{"formula": "Ge2 Se1 Te1 (010)", "sg": "Cm", "case": "6.1 Å thin film", "xc": "HSE06", "theoretical lowest direct band-gap energy E_dir [eV]": 1.279}
{"formula": "Al1 In4 N5 (100)", "sg": "I-4m2", "case": "6.9 Å thin film", "xc": "TASK", "remark": "doubtful: the cells may differ in a second way, such as a distortion that only some of them made, so their differences needn't come from the stated change", "theoretical lowest direct band-gap energy E_dir [eV]": 1.316}
{"formula": "Sn2 Sr1 Te3 (11-20)", "sg": "P-3m1", "case": "9.0 Å thin film", "xc": "HSE06", "theoretical lowest direct band-gap energy E_dir [eV]": 1.852}
{"formula": "CdSnO3", "sg": "Pnma", "case": "(100) surface, 11.2 Å film", "xc": "HSE06", "theoretical lowest direct band-gap energy E_dir [eV]": 2.492, "measured": "bulk CdSnO3 (Pnma): optical gap 3.0 eV (at an unstated temperature)"}